{"formula": "Co₆Mn₅Ge", "sg": "Immm", "xc": "r²SCAN", "lattice constant a [Å]": 4.013, "lattice constant b [Å]": 5.690, "lattice constant c [Å]": 12.06, "density [g/cm³]": 8.452, "mean distance to the nearest neighbour [Å]": 2.457, "mean distance from Mn to its 8 nearest neighbours [Å]": 2.460}
{"formula": "Pb2SeTe", "sg": "Pm", "case": "Bi substituting for Te (site 3 of 3), 1 in 6", "xc": "r²SCAN", "lattice constant a [Å]": 6.417, "lattice constant b [Å]": 6.339, "lattice constant c [Å]": 10.07}
{"formula": "TiSrSi₂O₇", "sg": "Cmcm", "case": "Fe replacing Ti (FeTi), 1 in 4", "xc": "HSE", "lattice constant a [Å]": 5.348, "lattice constant b [Å]": 14.63, "lattice constant c [Å]": 7.074, "mean distance from the doped site to its nearest neighbour [Å]": 1.606, "change in volume per atom [%]": 0.242}
{"formula": "ZrGeO4", "sg": "I41/a", "xc": "r²SCAN", "lattice constant a [Å]": 4.878, "lattice constant c [Å]": 10.59, "experiment": "a = 4.87, c = 10.57 Å (scheelite type)"}
{"formula": "Mn₂MgP₂O₈F₂", "sg": "P1", "xc": "HSE", "lattice constant a [Å]": 5.119, "lattice constant b [Å]": 5.391, "lattice constant c [Å]": 7.424}
{"formula": "In7As3Sb4", "sg": "R3m", "xc": "r²SCAN", "lattice constant a [Å]": 4.505, "lattice constant c [Å]": 77.18}
{"formula": "SnPt₂U", "sg": "P6₃/mmc", "case": "Ga replacing Sn (GaSn), 1 in 8", "xc": "GGA-PBEsol", "lattice constant a [Å]": 4.105, "lattice constant c [Å]": 11.47, "mean distance from the doped site to its 6 nearest neighbours [Å]": 2.670, "change in volume per atom [%]": -0.786}
{"formula": "Mo₂TiWTe₈", "sg": "P6̄m2", "xc": "r²SCAN+rVV10", "lattice constant a [Å]": 3.586, "lattice constant c [Å]": 28.25}
{"formula": "Ni2CuAgIn2", "sg": "Amm2", "xc": "r²SCAN", "lattice constant a [Å]": 4.236, "lattice constant b [Å]": 5.468, "lattice constant c [Å]": 8.973, "density [g/cm³]": 8.284, "mean distance to the nearest neighbour [Å]": 2.534, "mean distance from In to its 6 nearest neighbours [Å]": 2.646}
{"formula": "ZnCd₂Te₃", "sg": "Cc", "xc": "HSE", "lattice constant a [Å]": 7.858, "lattice constant b [Å]": 13.64, "lattice constant c [Å]": 7.846, "density [g/cm³]": 5.631, "mean distance to the nearest neighbour [Å]": 2.724, "β of the conventional cell [°]": 109.3}
{"formula": "Cu₇Ag₂", "sg": "P3̄1m", "xc": "r²SCAN", "lattice constant a [Å]": 4.581, "lattice constant c [Å]": 6.365}
{"formula": "Al₂Ga₃In₃As₈", "sg": "R3m", "xc": "r²SCAN", "lattice constant a [Å]": 4.124, "lattice constant c [Å]": 81.13}
{"formula": "AlMn₈Ti₃", "sg": "P3m1", "case": "Zr replacing Ti (ZrTi) (next to 3 Al, 12 Mn and 1 Ti), 1 in 9", "xc": "r²SCAN", "lattice constant a [Å]": 4.697, "lattice constant c [Å]": 7.756, "mean distance from the doped site to its 16 nearest neighbours [Å]": 2.833, "change in volume per atom [%]": 1.239}
{"formula": "Sn₃TaS₂Se₆", "sg": "P3m1", "xc": "r²SCAN+D3(BJ)", "lattice constant a [Å]": 3.707, "lattice constant c [Å]": 24.67}
{"formula": "AlYMg", "sg": "P6₃/mmc", "xc": "r²SCAN", "lattice constant a [Å]": 5.072, "lattice constant c [Å]": 6.174, "density [g/cm³]": 3.384, "mean distance to the nearest neighbour [Å]": 2.981, "shortest distance between two atoms [Å]": 2.928}
{"formula": "Al₄In₃As₇", "sg": "Cm", "case": "P replacing As (PAs) (site 1 of 7), 1 in 21", "xc": "r²SCAN", "lattice constant a [Å]": 7.159, "lattice constant b [Å]": 4.133, "lattice constant c [Å]": 23.81, "mean distance from the doped site to its 4 nearest neighbours [Å]": 2.434, "change in volume per atom [%]": -0.502}
{"formula": "famatinite-type Cu₃SbSe₄", "case": "Re replacing Cu (ReCu) (site 2 of 2), 1 in 12", "xc": "r²SCAN", "lattice constant a [Å]": 5.671, "lattice constant c [Å]": 11.51, "mean distance from the doped site to its 4 nearest neighbours [Å]": 2.338, "change in volume per atom [%]": 2.180}
{"formula": "MoP", "sg": "P3m1", "case": "Re replacing Mo (ReMo), 1 in 18", "xc": "r²SCAN", "lattice constant a [Å]": 3.235, "lattice constant c [Å]": 3.174, "mean distance from the doped site to its 6 nearest neighbours [Å]": 2.445, "change in volume per atom [%]": -0.231}
{"formula": "Cu₂GeTe₃", "sg": "Cm", "case": "Pb replacing Ge (PbGe), 1 in 5", "xc": "r²SCAN", "lattice constant a [Å]": 7.361, "lattice constant b [Å]": 12.76, "lattice constant c [Å]": 4.313, "mean distance from the doped site to its 4 nearest neighbours [Å]": 2.924, "change in volume per atom [%]": 2.103}
{"formula": "TaVB3", "sg": "Cmcm", "xc": "r²SCAN", "lattice constant a [Å]": 3.192, "lattice constant b [Å]": 18.71, "lattice constant c [Å]": 3.047, "density [g/cm³]": 9.643, "mean distance to the nearest neighbour [Å]": 1.995, "shortest distance between two atoms [Å]": 1.769}
{"formula": "Ga₃As₂Sb", "sg": "P4̄m2", "case": "P replacing Sb (PSb), 1 in 4", "xc": "r²SCAN", "lattice constant a [Å]": 4.081, "lattice constant c [Å]": 17.28, "mean distance from the doped site to its 4 nearest neighbours [Å]": 2.394, "change in volume per atom [%]": -3.058}
{"formula": "HfTiMo2N4", "sg": "C2/m", "xc": "r²SCAN", "lattice constant a [Å]": 12.30, "lattice constant b [Å]": 2.937, "lattice constant c [Å]": 5.062}
{"formula": "orthorhombic TiCaO₃", "case": "Ta replacing Ti (TaTi), 25% Ta", "xc": "r²SCAN", "lattice constant a [Å]": 5.499, "lattice constant b [Å]": 7.702, "lattice constant c [Å]": 5.402, "mean distance from the doped site to its 6 nearest neighbours [Å]": 1.982, "change in volume per atom [%]": 2.664}
{"formula": "ZnCuBa₄", "sg": "P4/mmm", "xc": "r²SCAN", "lattice constant a [Å]": 4.072, "lattice constant c [Å]": 15.29, "density [g/cm³]": 4.443, "mean distance to the nearest neighbour [Å]": 3.443, "shortest distance between two atoms [Å]": 3.418}
{"formula": "MoZrSi₄C₆", "sg": "Pmm2", "xc": "r²SCAN", "lattice constant a [Å]": 3.160, "lattice constant b [Å]": 3.183, "lattice constant c [Å]": 13.94}
{"formula": "L12 Ni₃Pt", "sg": "Pm3̄m", "xc": "GGA-PBEsol", "lattice constant a [Å]": 3.599, "experiment": "a = 3.646 Å (295 K)"}
{"formula": "Mg2YSi2", "sg": "P2/m", "case": "Sb substituting for Si, 1 in 12", "xc": "r²SCAN", "lattice constant a [Å]": 4.205, "lattice constant b [Å]": 4.195, "lattice constant c [Å]": 5.817, "mean distance from the doped site to its nearest neighbour [Å]": 2.494, "change in volume per atom [%]": 2.128}
{"formula": "CdZn3SeTe3", "sg": "R3m", "case": "In substituting for Cd, 1 in 4", "xc": "r²SCAN", "lattice constant a [Å]": 4.344, "lattice constant c [Å]": 42.59, "mean distance from the doped site to its 4 nearest neighbours [Å]": 2.789, "change in volume per atom [%]": 1.286}
{"formula": "SnBe₂SiP₄", "sg": "I4̄", "xc": "r²SCAN", "lattice constant a [Å]": 5.262, "lattice constant c [Å]": 10.54, "density [g/cm³]": 3.286, "mean distance to the nearest neighbour [Å]": 2.230, "shortest distance between two atoms [Å]": 2.173}
{"formula": "Ca₂SrN₂", "sg": "P3̄m1", "xc": "r²SCAN", "lattice constant a [Å]": 3.973, "lattice constant c [Å]": 6.747}
{"formula": "YCa₄Se₅", "sg": "I4/mmm", "xc": "r²SCAN", "lattice constant a [Å]": 4.156, "lattice constant c [Å]": 29.51, "density [g/cm³]": 4.197, "mean distance to the nearest neighbour [Å]": 2.927, "shortest distance between two atoms [Å]": 2.900}
{"formula": "La2RhIn8", "sg": "Cmmm", "case": "Hg substituting for In (site 1 of 3), 1 in 24", "xc": "r²SCAN", "lattice constant a [Å]": 6.661, "lattice constant b [Å]": 6.691, "lattice constant c [Å]": 12.42, "mean distance from the doped site to its 12 nearest neighbours [Å]": 3.367, "change in volume per atom [%]": -0.143}